First-principles data

r2SCAN+rVV10 predicts that RbAlF4 in P4/mmm (remark: without LO-TO splitting) has an ω_max(Γ) of 681 1/cm.
r2SCAN+rVV10 predicts that Cs2Sn2O3 in I4/mmm, No. 139 has a volume per atom of 25 Å³ per atom. Experimentally, Cs2Sn2O3 (Pnma) has a volume of 26.63 Å³/atom (diffraction).
DFT (PBE) gives HfIrSi in I41md a ρ_calc of 12.62 g/cc, an E_hull (compound itself excluded from the hull) of 329 meV atom⁻¹, a crystal binding energy relative to isolated atoms of 6.85 eV/atom and a N(E_F) of 0.65 per eV per atom.
r2SCAN meta-GGA predicts that Cs2AgAlP2 in Ibam, No. 72 has a high-frequency dielectric constant ε_∞ (r2SCAN) of 7.25.
r2SCAN meta-GGA gives TiMoBAs in P-3m1, No. 164 an enthalpy of formation of -0.6 eV/atom.
HSE06 hybrid DFT gives Mn2SeS in P-6m2 a calculated smallest direct gap of 2.77 eV.
DFT (PBEsol) gives BaGe5 in P6/mmm a ρ_calc of 6.26 g/cc and a N(E_F) of 0.35 per eV per atom.
r2SCAN+rVV10 gives BaSrTa2O7 in Immm an enthalpy of formation of -3.4 eV/atom.